Simulation summary

Formula & Space group & System & experiment & Theory & Volume [Å³/atom] \\
\hline
Pt$_3$IrSi$_4$ & Pm & -1.5% (001) biaxial strain & - & MACE-MPA-0 (machine-learned potential) & 14.8 \\
LiInO2 & I41/amd & - & - & RPBE & 11.9 \\
FePd$_3$Co$_3$Al & P-4m2 & - & - & PET-OMat-S (machine-learned potential) & 13.1 \\
Eu2NiSi12 & P4/nbm & - & - & PBE+U & 17.5 \\
nickel monosilicide & F-43m & under 12 GPa pressure & NiSi (Pnma) at ambient pressure: volume 12.10 Å³/atom (diffraction) & GGA-PBEsol & 15.0 \\
AlB2-type niobium diboride & P6/mmm & - & - & rSCAN & 9.3 \\
Ti$_4$V$_3$N$_7$ & C2/m & ε_[100] = -1%, uniaxial & - & r²SCAN & 9.1 \\
YTlBr$_4$ & Cmmm & - & - & LDA & 35.2 \\
cotunnite-type lead(II) bromide & Pnma & - & volume 30.32 Å³/atom (diffraction) & r2SCAN+SOC & 31.9 \\
titanium aluminide & P-6m2 & +1% (0001) biaxial strain & - & MEAM (force field) & 17.0 \\
Sn$_2$GeSi$_4$ & R3m & +1% (0001) biaxial strain & - & SevenNet-0 (machine-learned potential) & 24.6 \\
TaNbW$_2$Se$_8$ & Pmm2 & +0.8% (010) biaxial strain & - & GFN1-xTB (tight binding) & 18.7 \\
Rh2Ni3Al10 & P4/mmm & - & - & GGA-PBEsol & 15.6 \\
In5AlN6 & P3m1 & - & - & PBEsol+D3 & 14.8 \\
InGaAlP$_3$ & P3m1 & -1% (0001) biaxial strain & - & AM05 & 21.7 \\
ZrSiO4 & Cmmm & at 12 GPa & ZrSiO4 (I41/amd) at ambient pressure: volume 10.99 Å³/atom (diffraction) & MACE-MPA-0 (machine-learned potential) & 10.0 \\